Compound & Symmetry & Case & experiment & Theory & Result \\
\hline
C18H19Cl2FeN6O3S2 & Cc & - & - & PBEsol+SOC & net moment 0.02 μB/atom \\
ordered SnS$_{0.8}$Se$_{1.2}$ & P3m1 & - & - & rev-vdW-DF2 & mean electron mass 0.33 m_e \\
CaFeOTe & Cmcm & - & - & HSE06 & mean distance from the Te site to its 2 nearest neighbours 3.079 Å \\
C$_{18}$H$_4$I$_4$N$_4$S$_4$ & P-1 & pressure: 2 GPa & - & HSEsol & calculated band gap 2.02 eV \\
C18H8Se4 & P21/c & on the lattice of C18H8S4 & - & HSE06+D3 & mean distance to the nearest neighbour 1.287 Å; mean distance from the Se site to its 2 nearest neighbours 1.870 Å \\
ordered TiS$_{0.2}$Se$_{1.8}$ & P3m1 & - & - & rVV10 & calculated band gap 0.00 eV \\
CoPd$_5$ & Cmmm & pressure: 7.5 GPa & - & BLYP & net moment 0.59 μB/atom \\
Li$_2$CdSTe & P3m1 & - & - & PBEsol & mean electron mass 0.17 m_e \\
Li2CdSnS4 & I-42m & - & Li2CdSnS4 (Pmn21): volume = 22.48 Å³/atom (296 K, diffraction) & vdW-DF3-opt2 & volume 22.4 Å³/atom \\
HfZrCN & P4mm & - & - & OFR2 & density of states within about 0.2 eV of the Fermi level 0.206 states/eV per atom \\
IrAuCu4 & Pmmm & - & - & HSE06 & density of states within about 0.2 eV of the Fermi level 0.360 states/eV per atom \\
RbCuSe & P6$_3$/mmc & - & - & PBEsol & elastic constant C33 52.07 GPa; elastic constant C44 16.80 GPa; Poisson's ratio (Hill average) 0.250; longitudinal speed of sound in a polycrystal 3.764 km/s; transverse speed of sound in a polycrystal 2.172 km/s; elastic Debye temperature 244.2 K \\